Calculated properties

crystal & space group & case & theory & remark & maximum zone-center phonon frequency (no LO-TO splitting) [cm^-1] & experiment \\
\hline
tetragonal In$_2$AsP & P$\bar{4}$m2 & uniaxial strain ε = -2% along [001] & PET-OMAD-S (machine-learned potential) & without LO-TO splitting & 301 & - \\
tetragonal Mg$_4$SiGe & P4/mmm & uniaxial strain ε = -3% along [100] & PET-MAD-S 1.6+D3(BJ) (machine-learned potential) & without LO-TO splitting & 352 & - \\
rhombohedral TiHfSiN & R3m & - & PET-MAD-S 1.6 (machine-learned potential) & without LO-TO splitting & 558 & - \\
cubic InB$_3$As$_4$ & P$\bar{4}$3m & - & r²SCAN+D4 & without LO-TO splitting & 605 & - \\
PbSrZr2O6 & Cm & - & MACE-MPA-0 (machine-learned potential) & without LO-TO splitting & 732 & - \\
orthorhombic intermetallic FeCoPdAu & Pmmm & - & EAM (force field) & without LO-TO splitting & 229 & - \\
cubic intermetallic LuCdSn & F$\bar{4}$3m & - & PBEsol & without LO-TO splitting & 148 & - \\
monoclinic B$_4$PAsSb$_2$ & Pm & - & PET-OMat-S (machine-learned potential) & without LO-TO splitting & 725 & - \\
zincblende GaAs & F$\bar{4}$3m & (001)-plane biaxial strain: -3%, cell clamped out of plane & LDA & without LO-TO splitting & 291 & unstrained GaAs (F-43m): highest zone-centre phonon = 267.5 cm⁻¹ (zone-centre TO phonon) \\
Sn4Ge9Si3 & Cm & - & MACE-MPA-0 (machine-learned potential) & without LO-TO splitting & 315 & - \\
rhombohedral vanadium manganese cobalt arsenide V$_2$MnCoAs$_2$ & R3m & (11$\bar{2}$0) in-plane biaxial strain of -3% & PBE & without LO-TO splitting & 354 & - \\
NiCuAl2 & P4/mmm & +1% uniaxial strain along [001] & r2SCAN & without LO-TO splitting & 354 & - \\
AuGaSeTe & P3m1 & - & PET-MAD-S 1.6 (machine-learned potential) & without LO-TO splitting & 259 & - \\
rhombohedral gallium aluminum sulfide GaAl$_3$S$_6$ & R3 & (0001) in-plane biaxial strain of +0.8% & PBE & without LO-TO splitting & 377 & - \\
2H-WSe2 & P63/mmc & +1% biaxial strain in the (0001) plane & PET-OMat-S+D3(BJ) (machine-learned potential) & without LO-TO splitting & 303 & unstrained WSe2 (P63/mmc): highest zone-centre phonon = 310 cm⁻¹ (resonant Raman scattering) \\
B2 IrAl & Pm$\bar{3}$m & - & LAK & without LO-TO splitting & 297 & - \\